First-principles data

Compound	Symmetry	System	Method	Remark	Calculated band gap [eV]	expt.
Ba3Pd7In2	-	thin film exposing the (100) face, about 14 Å thick (on the ordered crystal's own axes), with Ga for the outermost In	DFT (r2SCAN)	-	0.00	-
YZrZn2	-	thin film exposing the (110) face, about 7 Å thick (on the ordered crystal's own axes), with La for the outermost Y	hybrid DFT (HSE06)	-	0.00	-
W4Mo4Cr	Fmmm	(010) surface, 18.7 Å film	hybrid DFT (HSE06)	-	0.00	-
delafossite ScAgO2 (11-20)	R-3m	9.6 Å film	MGGAC	-	2.65	bulk ScAgO2 (R-3m): optical gap = 3.8 eV (powder, diffuse reflectance)
NpI3 (0001)	P63/m	9.1 Å film	hybrid DFT (HSE06)	not the ground state	3.42	-
Mg3La3PdAu2 (10-10)	P-62m	20.1 Å film	hybrid DFT (HSE06)	-	0.00	-
Y2ScN3	P-3m1	-	hybrid DFT (HSE06)	-	0.98	-
MgScPt6	P4/mmm	-	WC	-	0.00	-
WRh3 (100)	Pmmn	6.5 Å film	HISS	-	0.00	-
K3NaH4S4	P1	-	DD-r²SCANH	-	6.11	-
Sc3AgZn8	P3m1	-	HSE03	-	0.00	-
InGaAlAs3 (11-20)	P3m1	8.2 Å film	hybrid DFT (HSE06)	-	1.77	-
VIr2Zn (110)	P4/mmm	3.9 Å film	hybrid DFT (HSE06)	-	0.00	-
Zr2VN2	C2/m	(110) surface, 12.3 Å film	BEEF-vdW	-	0.00	-
Mg3AgCu2 (110)	P4/mmm	4.4 Å film	hybrid DFT (HSE06)	-	0.00	-
SnGeS2Se2	C2/m	-	HSE06+D3	-	0.96	-
NbRh	-	thin film exposing the (101) face, about 11 Å thick, with Zr for the outermost Nb	HSEsol	-	0.00	-
Au9Sn (010)	C2/m	4.2 Å film	hybrid DFT (HSE06)	-	0.00	-
MoGeO2	R-3m	-	vdW-DF2	-	0.00	-
YSc2N3	Pmmn	(100) surface, 6.5 Å film	HISS	-	2.32	-
NiCu3	Pmmn	(001) surface, 8.6 Å film	BEEF-vdW	-	0.00	bulk Cu0.75Ni0.25 (alloy, Fm-3m): band gap = 0 eV (metallic, no gap)
TiSe2S	P21/m	-	GFN1-xTB (tight binding)	-	0.00	-
Sr2CaZn9 (100)	C2/m	13.5 Å film	HISS	-	0.00	-
Ca2Cu2PAs	P-6m2	-	hybrid DFT (HSE06)	-	0.44	-